First-principles data

Task: estimate the rMS-RPBEl result for Nb4Ru4CN3 (space group P-1) (remark: doubtful: it includes the strain energy of another functional's geometry).
Answer: heat of formation -0.45 eV per atom

Q: What does PBEsol give for tetragonal YTaN₂O (space group No. 99) (pressurized to 10 GPa)?
A: The atomic volume is 12.5 Å^3/atom.

Q: What does SG4 give for hexagonal LaGa₂ (space group No. 191) (+2% uniaxial deformation along [11̄00], cell otherwise fixed)?
A: The DOS near EF (about ±0.2 eV) is 0.546 states/eV per atom, the average Fermi velocity is 4.640 10⁵ m/s, the ΔE vs. the undeformed cell is 4.319 meV per atom and the uniaxial stress (+ tensile, − compressive) is 3.243 GPa.

In the lab, unstrained BaPtGe (P213) shows a volume of 25.59 Å³/atom (diffraction).
Q: What does PET-OMat-S (machine-learned potential) give for cubic BaPtGe (space group No. 198) (biaxially strained by -3% in the (001) plane)?
A: The atomic volume is 26.5 Å^3/atom.

Q: What does PET-OMat-S (machine-learned potential) give for rhombohedral Ca₂AuP (space group No. 160)?
A: The heat of formation is -0.91 eV per atom.

Q: What does r²SCAN give for trigonal Hf₃SnSe₇Te (space group No. 156)?
A: The DOS near EF (about ±0.4 eV) is 0.151 states/eV per atom.

Q: What does r²SCAN give for WNi4Al (space group F-43m) (on the lattice of WMn4Al)?
A: The DOS near EF (about ±0.2 eV) is 0.791 states/eV per atom and the spin polarisation of the electronic states near the Fermi level is 39.04 %.

Q: What does HSE06 give for monoclinic Li₂CrBr₄ (space group No. 12) (biaxially strained by -0.8% in the (010) plane)?
A: The longest center-to-vertex distance in the Li coordination polyhedron is 2.876 Å and the relative change in the (010) interplanar spacing is 0.571 %.

Task: estimate the HSE06+D3 result for trigonal Zn₃SiS₂F₆ (space group No. 164).
Answer: crystal density 3.426 g cm⁻³, average nearest-neighbor distance ⟨dNN⟩ 1.897 Å, cell length a 7.111 Å, lattice parameter c 4.454 Å and average nearest-neighbor distance at the 2-coordinate Zn site 2.177 Å

Q: What does rev-vdW-DF2 give for monoclinic NbCdI₄ (space group No. 12) ([001]–[010] shear strain: +0.75%)?
A: The DOS near EF (about ±0.2 eV) is 0.710 states/eV per atom, the ΔE vs. the undeformed cell is 0.100 meV per atom and the shear stress τ is 0.129 GPa.

Task: estimate the PBEsol result for trigonal HgZn₅S₅Se (space group No. 156).
Answer: mh* (harmonic average over directions) 0.426 m_e, G_VRH 28.41 GPa, Hill Young's modulus EH 75.23 GPa, c11 107.8 GPa and c12 53.43 GPa

Q: What does WC give for monoclinic Ba₂SrPbTe₄ (space group No. 10)?
A: The atomic volume is 38.1 Å^3/atom.

Task: estimate the HSE06 result for rhombohedral ordered Cs₁.₅K₁.₅Sb (space group No. 166).
Answer: atomic volume 58.7 Å^3/atom

Task: estimate the r²SCAN result for orthorhombic BaSrMgS₂I₂ (space group No. 65).
Answer: electron band mass 0.46 m_e

Task: estimate the PBEsol result for Cs2YBiS4 (space group P2/m) (remark: without LO-TO splitting).
Answer: highest Γ-point phonon frequency 260 cm-1

Task: estimate the TM result for monoclinic Zr₃PdSi₃ (space group No. 12).
Answer: calculated bandgap 0.00 eV

Q: What does r²SCAN+D4+SOC give for tetragonal Rb₂SrCdSb₂ (space group No. 115)?
A: The atomic volume is 38.7 Å^3/atom.

Task: estimate the r²SCAN result for trigonal Rh₅PtNi₄ (space group No. 156) (-3.6% uniaxial deformation along [0001], cell otherwise fixed).
Answer: magnetic moment per atom 0.55 μB per atom

Q: What does DD-PBE0 give for chalcopyrite MgSiP2 (space group I-42d) (+1% uniaxial strain along [100], other dimensions held)?
A: The optical absorption threshold at 10 per micron is 3.347 eV, the reflectance at 589 nm is 25.56 %, the index of refraction at 589 nm is 3.045, the extinction coefficient at 589 nm is 0.000, the index of refraction at 193 nm is 1.893 and the extinction coefficient at 193 nm is 2.636.

Task: estimate the PET-MAD-S 1.6 (machine-learned potential) result for tetragonal AgIn₂BiSe₂ (space group No. 119) (remark: without LO-TO splitting).
Answer: highest Γ-point phonon frequency 192 cm-1

Task: estimate the MACE-MPA-0 (machine-learned potential) result for rhombohedral Lu₂VNiO₆ (space group No. 148) (remark: without LO-TO splitting).
Answer: highest Γ-point phonon frequency 673 cm-1

Q: What does SevenNet-0 (machine-learned potential) give for Cu2CdSiSe4 (space group I-42m)?
A: The G_VRH is 16.04 GPa, the Hill Young's modulus EH is 44.07 GPa, the c11 is 75.33 GPa, the c12 is 54.31 GPa, the c13 is 50.47 GPa and the c33 is 66.15 GPa.

Q: What does LDA give for orthorhombic K₂Au₂TiSe₄ (space group No. 21) (remark: doubtful: it includes the strain energy of another functional's geometry)?
A: The heat of formation is -0.83 eV per atom.

Q: What does PBEsol give for K2NiCoH6 (space group P-3m1)?
A: The incompressibility is 33 GPa.

Task: estimate the SevenNet-l3i5 (machine-learned potential) result for tetragonal Sr₂Ti₂P₂OF₂ (space group No. 139).
Answer: c44 34.44 GPa, ν (Hill average) 0.285, longitudinal wave speed cL in a polycrystal 5.574 km s⁻¹, S-wave velocity of the polycrystalline material 3.057 km s⁻¹ and Debye temperature from elastic constants 391.3 K

Q: What does HSE06 give for orthorhombic ordered MgSe₀.₅S₀.₅ (space group No. 26)?
A: The cell length a is 4.123 Å, the lattice constant b is 7.139 Å, the lattice parameter c is 6.618 Å, the crystal density is 2.722 g cm⁻³ and the average nearest-neighbor distance ⟨dNN⟩ is 2.480 Å.

As measured, unstrained LaBr3 (P63/m) has a band gap of 5.9 eV.
Q: What does HSE06+D3 give for rhombohedral LaBr₃ (lanthanum(III) bromide) (space group No. 148) (in the YBr₃ lattice)?
A: The calculated Eg^dir is 5.035 eV, the G_VRH is 3.04 GPa, the Hill Young's modulus EH is 8.53 GPa, the c11 is 25.23 GPa, the c12 is 19.73 GPa and the c13 is 7.12 GPa.

Task: estimate the PBEsol result for Fe2Ni (space group Immm) (+1% biaxial strain in the (010) plane).
Answer: magnetic moment per atom 1.94 μB per atom

Q: What does SevenNet-l3i5 (machine-learned potential) give for trigonal RuRh₂Al₃ (space group No. 164)?
A: The heat of formation is -1.01 eV per atom.

Task: estimate the PBEsol result for tetragonal MnCu₄Al₅ (space group No. 123).
Answer: spin polarisation of the electronic states near the Fermi level -38.61 % and highest spin moment of any atom 1.084 μ_B

In experiments on MnS2 (pyrite, Pa-3), the ordered moment is 5 μB (for Mn).
Task: estimate the HSE06 result for hexagonal MnS₂ (manganese disulfide) (space group No. 186) (moments alternating up-down-up-down).
Answer: highest spin moment of any atom 3.379 μ_B

Q: What does SevenNet-l3i5 (machine-learned potential) give for monoclinic IrCo₅ (space group No. 12)?
A: The G_VRH is 93.37 GPa, the Hill Young's modulus EH is 244.9 GPa, the ν (Hill average) is 0.311, the longitudinal wave speed cL in a polycrystal is 5.419 km s⁻¹, the S-wave velocity of the polycrystalline material is 2.836 km s⁻¹ and the Debye temperature from elastic constants is 417.1 K.